First-principles data

With DFT (r2SCAN), we obtain for ZrNbCAs in P3m1 a density of states within about 0.4 eV of the Fermi energy of 0.298 states/eV per atom. Calculations on C2Y3 in R-3m with SevenNet-0 (machine-learned potential) yield a compression modulus of 66 GPa. With DFT (r2SCAN), we obtain for ordered FrNa0.5Li0.5Se in P-4m2 an E_form of -1.29 eV atom⁻¹. Calculations on MoN5Ti4 in I4/mmm with LDA+SOC yield a calculated VBM–CBM gap of 0.00 eV. Calculations on CGe3Si2 in P3m1 (pressure: 8 GPa) with SCAN yield a density of states within about 0.4 eV of the Fermi energy of 0.121 states/eV per atom. Calculations on AuLuP2 in P4/nmm with hybrid DFT (HSE06) yield an E_form of -0.69 eV atom⁻¹. With DFT (PBEsol), we obtain for ZnSiO3 (zinc metasilicate) in R32 a c33 of 432.1 GPa, a c44 of 86.66 GPa, a polycrystalline Poisson's ratio ν (Hill average) of 0.332, a polycrystalline longitudinal elastic wave velocity vl of 8.120 km/s, a polycrystalline shear wave velocity of 4.071 km/s and a Debye temperature from elastic constants of 655.6 K. Calculations on Pt3Sb4Sr2Zr in P-4m2 ((001) biaxial strain, ε = +2.4%) with DFT (r2SCAN) yield a density of states within about 0.2 eV of the Fermi energy of 0.406 states/eV per atom and a mean in-plane normal stress in the tension-positive convention of 2.119 GPa. With DFT-LDA, we obtain for ordered In0.375Ga0.5Al0.125P in Pm (+2.25% shear deformation between [100] and [010]) a calculated minimum vertical band gap of 0.931 eV. With DFT (r2SCAN), we obtain for SrRhAg2F8 in I-4m2 (at 6 GPa) a density of states within about 0.4 eV of the Fermi energy of 0.379 states/eV per atom, a spin polarisation near the Fermi level of 86.15 % and a largest on-site spin moment of 1.019 μ_B. With rVV10, we obtain for C10H12P2O4 in P-1 an E_form of -0.31 eV atom⁻¹. With TM, we obtain for As4Ca2Ir3 in P4mm (uniaxially strained by -0.75% along [001]) a strain energy per atom of 0.362 meV atom⁻¹ and an axial stress under uniaxial loading (tensile positive) of -0.783 GPa. With DFT (r2SCAN), we obtain for BiCoGaInLa in P1 an E_form of -0.35 eV atom⁻¹. With DFT (PBEsol), we obtain for GeHfOs4Zn2 in P4/mmm an E_form of 0.04 eV atom⁻¹. With hybrid DFT (HSE06), we obtain for Al3B2Sb5 in I-4m2 a volume per atom of 24.4 Å3/atom. In experiments on AsSeU (P4/nmm), the saturation moment per atom is 0.43 μB (4.2 K, spontaneous moment from easy-axis magnetisation). With LDA (VWN), we obtain for AsSeU in I4/mmm a magnetization M of 0.68 μB/atom.